We ran PBEsol+SOC on MoPd3 in P6_3/mmc and found that its theoretical band gap is 0.00 eV.
We ran OFR2 on ordered Zr0.25Ti0.75C in Pmmm and found that its N(E) within ~0.2 eV of EF is 0.145 states/eV per atom.
When Cu2In2SO3 in Cm is calculated with r²SCAN (remark: without LO-TO splitting), the highest phonon wavenumber at q = 0 (without LO–TO splitting) is 597 1/cm.
We ran SCAN on FeAuNi in I4mm and found that its magnetization M is 1.28 Bohr magnetons per atom.
When ZrS3 in P21/m (+0.75% uniaxial strain along [100]) is calculated with MACE-MPA-0+D3(BJ) (machine-learned potential), the mean atomic volume is 20.9 Å3/atom.
When CrB-type ScSi in Cmcm is calculated with HSE, the N(E) within ~0.2 eV of EF is 0.403 states/eV per atom and the mean Fermi speed is 5.722 10⁵ m/s.
When TiRuCu2 in P4/mmm is calculated with OFR2, the ΔEf is -0.25 eV atom⁻¹.
When MgMoO4 in I41/amd is calculated with HSE, the theoretical band gap is 5.17 eV. As measured, MgMoO4 (C2/m) has an optical gap of 4.97 eV (the energy at which the edge's Urbach tails converge, from 100 to 500 K, by optical absorption, on a single crystal).
When CuAg3In in Cm is calculated with r²SCAN, the ΔEf is 0.02 eV atom⁻¹.
We ran HSE on V5Pt in Cmmm and found that its mean atomic volume is 13.2 Å3/atom.
When RbCdAs in P4/nmm is calculated with LAK, the mean atomic volume is 30.7 Å3/atom.
When CrNi5 in Cmmm is calculated with r2SCAN+rVV10, the ΔEf is 0.03 eV atom⁻¹.
When Sr2HfSe4 in Pbam is calculated with r²SCAN, the mean atomic volume is 28.4 Å3/atom.
When BiAsTe2S in P2/m is calculated with PET-MAD-S 1.6+D3(BJ) (machine-learned potential), the ΔEf is -0.20 eV atom⁻¹.
When 1T-HfSe2 in P-3m1 is calculated with rVV10, the lattice thermal conductivity (κxx + κyy + κzz)/3 at 300 K is 5.824 W m⁻¹ K⁻¹, the lattice contribution to the thermal conductivity normal to the c axis at 300 K is 7.842 W m⁻¹ K⁻¹ and the mean phonon thermal conductivity κph at 300 K, excluding phonon-isotope scattering is 5.867 W m⁻¹ K⁻¹.
We ran optB88-vdW on MgPbF6 in R-3 and found that its ΔEf is -2.71 eV atom⁻¹.
We ran r2SCAN+D3(BJ) on O in Cmcm and found that its lowest zone-centre optic mode frequency (negative when imaginary) is 90.05 1/cm.
When ordered AlAs0.5Sb0.5 in P-4m2 is calculated with WC, the electron effective mass is 0.12 mₑ.
When paramontroseite VO2 ((001) in-plane biaxial strain of -2%) is calculated with optPBE-vdW, the N(E) within ~0.4 eV of EF is 0.493 states/eV per atom, the near-EF spin polarization is 89.02 %, the largest atomic spin magnetic moment is 1.023 Bohr magnetons, the energy relative to the unstrained structure is 5.892 meV atom⁻¹ and the mean in-plane normal stress in the tension-positive convention is -4.289 GPa.
We ran WC on V2Pd5Pt in I4/mmm (remark: not the ground state) and found that its N(E) within ~0.2 eV of EF is 1.177 states/eV per atom, its near-EF spin polarization is 86.29 % and its largest atomic spin magnetic moment is 1.325 Bohr magnetons.
We ran DD-r2SCANH+SOC on ordered Hg0.2Zn0.8Te in R3m (at a pressure of 2 GPa) and found that its theoretical band gap is 1.30 eV.
When W3VSi2C6 in P3m1 (at a pressure of 5 GPa) is calculated with HSE, the theoretical band gap is 0.00 eV.
When TiAl5 in R-3c is calculated with HISS, the N(E) within ~0.4 eV of EF is 0.454 states/eV per atom.
When WTaC2 in Pmm2 is calculated with HISS, the mean atomic volume is 10.7 Å3/atom.